| crystal | symmetry | theory | cell volume per atom [Å3/atom] | lab value |
|---|---|---|---|---|
| BaTeF6 | Fm-3m | DFT (PBEsol) | 25.0 | BaTeF6 (Fdd2): volume 16.11 Å³/atom (diffraction) |